formula & space group & system & functional & remark & mean atomic volume [Å³/atom] & observed \\
\hline
Ge$_3$S$_2$Se & I4/mmm, no. 139 & - & PBE & - & 21 & - \\
AlBN$_2$ & R3m, no. 160 & -0.5% [0001] uniaxial strain & LDA & - & 8 & - \\
FeCoNi$_2$ & Pmm2, no. 25 & - & optB86b-vdW & - & 11 & - \\
cubic antiperovskite Ca$_3$PbO & - & - & AM05 & - & 22 & volume = 22.77 Å³/atom (diffraction) \\
Zr3TiO8 & Pmm2 & - & rigid-ion Morse (force field) & - & 11 & - \\
Sn7PbO8 & Cm & - & LDA & doubtful: it relaxed to a cell whose proportions differ from the given one's by over 8% & 17 & - \\
Ni$_2$GeSi & P2$_1$/m, no. 11 & ε$_{biax}$ = -1.6% in the (100) plane & RPBE & - & 13 & - \\
Zn2GaIn3O8 & R-3m & +1.2% biaxial strain in the (0001) plane & r2SCAN & - & 12 & - \\
PtNi$_3$SiGe$_3$ & Pm, no. 6 & - & MACE-MPA-0 (machine-learned potential) & - & 14 & - \\
Pd$_2$GeSi & Pmn2$_1$, no. 31 & - & SevenNet-0 (machine-learned potential) & - & 16 & - \\
Re$_2$Fe$_{21}$C$_6$ & Fm$\bar{3}$m, no. 225 & - & PBE & - & 10 & - \\
NiSi2 & Fm-3m & -1.5% uniaxial strain along [001] & LDA & - & 13 & unstrained NiSi2 (Fm-3m): volume = 13.17 Å³/atom (diffraction) \\
AgCl & P63/mmc & - & r²SCAN+D3(BJ) & - & 25 & AgCl (Fm-3m): volume = 21.33 Å³/atom (diffraction) \\
SiGe & Pmna & -3% biaxial strain in the (001) plane & PET-MAD-S 1.6 (machine-learned potential) & - & 21 & - \\
BaMn$_2$Bi$_2$ & I4/mmm, no. 139 & - & SevenNet-l3i5 (machine-learned potential) & - & 29 & - \\
HfWO$_4$ & Pmmm, no. 47 & - & PET-OMAD-S (machine-learned potential) & - & 12 & - \\
Li4AuInSn2 & R-3m & - & PBE & - & 18 & - \\
WHfS3Se & P3m1 & - & PBE+D3(BJ) & - & 20 & - \\
MgPb$_2$Sn$_3$S$_6$ & P4/mmm, no. 123 & - & PBE & - & 25 & - \\
W3Mo5N8 & C2/m & - & r2SCAN & - & 10 & - \\
tellurium-I & - & - & LDA & - & 31 & volume = 34.00 Å³/atom (diffraction) \\
WMoSe$_4$ & P$\bar{6}$m2, no. 187 & ε$_{biax}$ = +1.6% in the (0001) plane & GFN1-xTB (tight binding) & doubtful: it relaxed to a cell whose proportions differ from the given one's by over 8% & 20 & - \\
Al$_2$PSb & R3m, no. 160 & ε$_{biax}$ = -1% in the (10$\bar{1}$0) plane & PET-OMAD-S (machine-learned potential) & - & 24 & - \\
B27-titanium monoboride & - & ε$_{biax}$ = +1% in the (100) plane & PBE & - & 11 & unstrained TiB (Pnma): volume = 10.67 Å³/atom (diffraction) \\
zinc pyroarsenate & C2/m, no. 12 & -1% [010] uniaxial strain & r2SCAN & - & 12 & unstrained Zn2As2O7 (C2/c): volume = 12.13 Å³/atom (240 K, diffraction) \\
aluminum tantalate & I$\bar{4}$m2, no. 119 & - & r2SCAN & - & 11 & AlTaO4 (C2/m): volume = 11.73 Å³/atom (diffraction) \\
cubic lithium antimonide & - & - & PBEsol & - & 17 & volume = 17.75 Å³/atom (diffraction) \\
TaSbO$_5$ & Cmcm, no. 63 & at 3 gigapascals & PBE & - & 18 & - \\
Mn$_2$TlSb$_2$ & Iba2, no. 45 & - & PBE & - & 25 & - \\
In4PAsSb2 & P1 & - & PBE & - & 32 & - \\
CsCl-type ScAg & - & - & PBE & - & 20 & volume = 19.86 Å³/atom (diffraction) \\
WMo$_5$C$_6$ & Amm2, no. 38 & -1% [001] uniaxial strain & TPSS & - & 10 & - \\